Computed values

formula & space group & system & functional & result & experiment \\
\hline
Ni21Sb2P6 & Fm-3m, cubic & - & r2SCAN meta-GGA & mean atomic volume 11.5 Å^3/atom & - \\
ordered AgTe0.5S1.5 & Cc, monoclinic & start: HSE06 & G₀W₀@HSE06 & minimum direct energy gap Eg from HSE06-based G₀W₀ 2.15 eV; difference between the lowest direct and fundamental band gaps (E_dir − Eg) from G₀W₀ on top of HSE06 0.00 eV & - \\
olivine-type Li2ZnI4 & - & - & G0W0 with spin-orbit coupling & computed electronic band gap 4.97 eV & - \\
orthorhombic Al2Mo3O12 & - & Ti-on-Al substitution (Ti_{Al}) & r2SCAN, against HSE06's band edges & donor energy level below the bottom of the conduction band 1.66 eV; EA − EV 4.64 eV; deepest defect energy level (above the VBM or below the CBM, whichever is closer) 1.66 eV & - \\
BaLaSn & I4/mmm, tetragonal & - & r2SCAN+rVV10 & bulk modulus B0 32 GPa & - \\
Mg16GaAl12 & I-43m & - & r2SCAN meta-GGA & ρ 2.27 g/cm3; formation energy with respect to competing phases 31 meV atom⁻¹; cohesion energy 2.53 eV atom⁻¹; electronic DOS g(EF) 0.33 per eV per atom & - \\
Zr6ON2 & Pnnm, orthorhombic & - & r2SCAN+rVV10 & net magnetic moment μ 0.00 Bohr magnetons per atom & - \\
In17Mo3AsO36 & P1, triclinic & - & HSE06 hybrid DFT & formation enthalpy -1.62 eV atom⁻¹ & - \\
NaTlO2 & R-3m, rhombohedral & - & vdW-DF-cx & formation enthalpy -1.15 eV atom⁻¹ & - \\
In5Sn2Bi5 & C2/m, monoclinic & - & r2SCAN+rVV10 & elastic shear modulus 6 GPa; modulus of elasticity 18 GPa & - \\
ScNiP & Pnma, orthorhombic & (210) slab, no spin & DFT (PBEsol) & electron work function 3.87 eV & - \\
BaHf7RuO16 & P1, triclinic & (1-20) slab & r2SCAN meta-GGA & γ_surf 1.05 J/m² & - \\
La4Ru & I41/amd, tetragonal & - & DFT (PBEsol) & ρ 6.75 g/cm3; formation energy with respect to competing phases -6 meV atom⁻¹; electronic DOS g(EF) 1.18 per eV per atom & - \\
Ba2As2S5 & Pca21, orthorhombic & - & r2SCAN+rVV10 & mean atomic volume 26.5 Å^3/atom & volume = 26.64 Å³/atom (diffraction) \\
monoclinic SrAl2O4 & - & interstitial Ag atom (Ag_{i}) & r2SCAN meta-GGA & binding energy (BE) of one additional Ag atom -3.41 eV; relaxation volume of one Ag interstitial 11.4 Å3; ΔM_tot of the cell on adding one Ag atom 1 μB & - \\
MgZnTeSe & R3m, rhombohedral & - & HSE06+D3 & mean atomic volume 26.5 Å^3/atom & - \\
La3YSc4O12 & Pm, monoclinic & (001) slab & r2SCAN meta-GGA & γ_surf 1.28 J/m² & - \\
FeCo6In3 & P21/m, monoclinic & - & r2SCAN meta-GGA & formation enthalpy 0.10 eV atom⁻¹ & - \\
Nb12Fe12GeSi23 & Pm, monoclinic & no spin & r2SCAN meta-GGA & ρ 6.64 g/cm3; cohesion energy 5.55 eV atom⁻¹; electronic DOS g(EF) 0.559 per eV per atom & - \\
Ga2TeSe2 & Cc, monoclinic & - & r2SCAN meta-GGA & mean atomic volume 27.3 Å^3/atom & Ga2TeSe2 (I41md): volume = 28.26 Å³/atom (diffraction) \\
wurtzite AlN & P63mc, hexagonal & - & DFT (PBEsol) & formation enthalpy -1.47 eV atom⁻¹ & formation enthalpy = -318 kJ/mol, or -1.648 eV/atom (298.15 K) \\
Zr3N & P6322 & (21-31) surface & r2SCAN meta-GGA & γ_surf 2.07 J/m² & - \\
Gd2LuNi9 & R3m, rhombohedral & - & r2SCAN meta-GGA & mean atomic volume 14.0 Å^3/atom & - \\
wurtzite CdTe & P63mc & interstitial Zn & r2SCAN, against HSE06's band edges & donor energy level below the bottom of the conduction band 0.57 eV; deepest defect energy level (above the VBM or below the CBM, whichever is closer) 0.57 eV & - \\